Calculated properties

* K2Ca2SbBi in P4mm, As substitutional on Bi (As_Bi), 1 in every 4 substituted: r²SCAN lattice parameter along the a axis 5.335 Å, length of lattice vector c 8.246 Å, average nearest-neighbor distance at the 9-coordinate dopant site 3.566 Å, volume change per atom -2.080 %
* Bi2Pd in Fm-3m: r²SCAN lattice parameter along the a axis 6.807 Å
* WVO4 in I41md: r²SCAN lattice parameter along the a axis 6.675 Å, length of lattice vector c 5.599 Å
* alpha-silver gallate: HSE lattice parameter along the a axis 2.997 Å, length of lattice vector c 18.56 Å [measured: a = 2.991, c = 18.555 Å (3-layer polytype, powder XRD)]
* rock salt hafnium monocarbide in Fm-3m, Pd substitutional on Hf (Pd_Hf), with 25% palladium: r²SCAN lattice parameter along the a axis 4.610 Å, average nearest-neighbor distance at the 6-coordinate dopant site 2.305 Å, volume change per atom -1.956 %
* ZnMn3O7 in R-3, Cd substituting for Zn, 1 in 4: r²SCAN (remark: not the ground state) lattice parameter along the a axis 7.535 Å, length of lattice vector c 14.67 Å, average nearest-neighbor distance at the 4-coordinate dopant site 2.119 Å, volume change per atom 2.813 %
* Hg2Ge2P3As in C2: GGA-PBEsol lattice parameter along the a axis 12.44 Å, lattice parameter b 5.753 Å, length of lattice vector c 5.786 Å, density 6.445 g cm⁻³, mean nearest-neighbor separation 2.406 Å, β (conventional cell) 117.3 °
* MgPd2Ga in Fm-3m: r²SCAN lattice parameter along the a axis 6.199 Å, density 8.556 g cm⁻³, mean nearest-neighbor separation 2.684 Å, min. internuclear distance 2.684 Å
* CoTeBr in Cm: r2SCAN+rVV10 lattice parameter along the a axis 6.221 Å, lattice parameter b 3.593 Å, length of lattice vector c 6.591 Å
* AgBi2O3F in P21/m, Pb substitutional on Ag (Pb_Ag), 1 in every 4 substituted: r²SCAN lattice parameter along the a axis 7.800 Å, lattice parameter b 3.581 Å, length of lattice vector c 8.445 Å, average nearest-neighbor distance at the 2-coordinate dopant site 2.417 Å, volume change per atom 0.822 %
* copper(I) dicyanamide (CuC2N3) in Cmcm, Se substitutional on N (Se_N) (next to 1 C), 1 in every 24 substituted: r2SCAN+D3(BJ) lattice parameter along the a axis 3.460 Å, lattice parameter b 5.890 Å, length of lattice vector c 15.49 Å, ⟨dNN⟩ at the dopant site 1.785 Å, volume change per atom 2.433 %
* Li2BaSiTe4 in I-42m, Se substituting for Te, 1 in 16: r²SCAN lattice parameter along the a axis 7.526 Å, length of lattice vector c 8.893 Å, average nearest-neighbor distance at the 3-coordinate dopant site 2.558 Å, volume change per atom -1.302 %
* CdHg2S3 in Cc, P substitutional on S (P_S) (site 3 of 3), 1 in every 18 substituted: r²SCAN lattice parameter along the a axis 7.212 Å, lattice parameter b 12.54 Å, length of lattice vector c 7.243 Å, average nearest-neighbor distance at the 4-coordinate dopant site 2.456 Å, volume change per atom -0.209 %
* RhNi3Al4 in P4/mmm, Pt substituting for Rh, 1 in 4: r²SCAN lattice parameter along the a axis 2.897 Å, length of lattice vector c 11.62 Å, average nearest-neighbor distance at the 8-coordinate dopant site 2.605 Å, volume change per atom 0.472 %
* BaCo2S3 in Cmcm, I substituting for S (4-fold site), 1 in 12: r²SCAN lattice parameter along the a axis 8.524 Å, lattice parameter b 11.10 Å, length of lattice vector c 5.500 Å, average nearest-neighbor distance at the 4-coordinate dopant site 2.694 Å, volume change per atom 3.003 %
* tin(IV) sulfide (SnS2) in I41/amd, Fe substitutional on Sn (Fe_Sn), 1 in every 8 substituted: GGA-PBEsol lattice parameter along the a axis 7.263 Å, length of lattice vector c 10.23 Å, average nearest-neighbor distance at the 6-coordinate dopant site 2.297 Å, volume change per atom -2.965 %
* Pb5SnS6 in P2/m: HSE lattice parameter along the a axis 7.279 Å, lattice parameter b 4.200 Å, length of lattice vector c 10.29 Å, density 7.109 g cm⁻³, mean nearest-neighbor separation 2.956 Å, β (conventional cell) 90.00 °
* Cd11InHg4Zn8S24 in P3m1: r²SCAN lattice parameter along the a axis 8.070 Å, length of lattice vector c 20.10 Å
* Tl6SI4 in P4/mnc, Br substitutional on I (Br_I), 1 in every 16 substituted: r²SCAN lattice parameter along the a axis 9.306 Å, length of lattice vector c 9.775 Å, average nearest-neighbor distance at the 6-coordinate dopant site 3.380 Å, volume change per atom -0.863 %
* Y3Pt2Zn9 in C2/m: r²SCAN lattice parameter along the a axis 13.64 Å, lattice parameter b 8.853 Å, length of lattice vector c 4.229 Å
* MoMn2Al in Fm-3m: r²SCAN (remark: doubtful) lattice parameter along the a axis 6.141 Å
* A15 V3Pd in Pm-3n, Mn substitutional on Pd (Mn_Pd), 1 in every 8 substituted: r²SCAN lattice parameter along the a axis 4.763 Å, average nearest-neighbor distance at the 12-coordinate dopant site 2.593 Å, volume change per atom -1.118 %
* Co4Pt5Ni4 in P-1, Fe substitutional on Co (Fe_Co), 1 in every 8 substituted: GGA-PBEsol lattice parameter along the a axis 3.659 Å, lattice parameter b 6.895 Å, length of lattice vector c 6.894 Å, average nearest-neighbor distance at the 12-coordinate dopant site 2.601 Å, volume change per atom 0.271 %
* pyrite-type palladium diselenide, Al substitutional on Pd (Al_Pd), 1 in every 8 substituted: r²SCAN lattice parameter along the a axis 6.245 Å, average nearest-neighbor distance at the 6-coordinate dopant site 2.609 Å, volume change per atom 0.408 %
* Pd2Au8Ag in C2/m: r²SCAN lattice parameter along the a axis 14.65 Å, lattice parameter b 4.094 Å, length of lattice vector c 6.464 Å, density 16.88 g cm⁻³, mean nearest-neighbor separation 2.848 Å, β (conventional cell) 105.7 °
* IrNi7GeSi7 in Pm, Mn substitutional on Ni (Mn_Ni) (site 3 of 7), with 7.14% manganese: r²SCAN lattice parameter along the a axis 5.208 Å, lattice parameter b 3.345 Å, length of lattice vector c 11.48 Å, average nearest-neighbor distance at the 10-coordinate dopant site 2.533 Å, volume change per atom 0.716 %
* Sr2HfSnO6 in P21/c, Zr substitutional on Hf (Zr_Hf), 1 in every 4 substituted: r²SCAN lattice parameter along the a axis 5.749 Å, lattice parameter b 5.767 Å, length of lattice vector c 9.957 Å, average nearest-neighbor distance at the 6-coordinate dopant site 2.086 Å, volume change per atom 0.236 %
* ordered Sn0.3125Ge0.625Si0.0625 in P3m1: r²SCAN lattice parameter along the a axis 4.194 Å, length of lattice vector c 27.69 Å
* RbScCr2O8 in C2/m, S substitutional on O (S_O) (site 1 of 3), 1 in every 24 substituted: r²SCAN lattice parameter along the a axis 9.350 Å, lattice parameter b 5.593 Å, length of lattice vector c 8.043 Å, ⟨dNN⟩ at the dopant site 2.040 Å, volume change per atom 2.540 %
* CsCl-type iron monosilicide, In substitutional on Fe (In_Fe), 1 in every 16 substituted: r²SCAN lattice parameter along the a axis 2.771 Å, average nearest-neighbor distance at the 8-coordinate dopant site 2.559 Å, volume change per atom 4.927 %
* TiTaNbMo6 in Fmm2, Zr substitutional on Nb (Zr_Nb), 1 in every 4 substituted: r²SCAN lattice parameter along the a axis 4.596 Å, lattice parameter b 13.34 Å, length of lattice vector c 9.525 Å, average nearest-neighbor distance at the 8-coordinate dopant site 2.805 Å, volume change per atom 0.606 %
* MgPdNiO4 in Imma, Ir substitutional on Pd (Ir_Pd), 1 in every 4 substituted: r²SCAN lattice parameter along the a axis 5.879 Å, lattice parameter b 6.051 Å, length of lattice vector c 8.544 Å, average nearest-neighbor distance at the 6-coordinate dopant site 2.020 Å, volume change per atom 0.145 %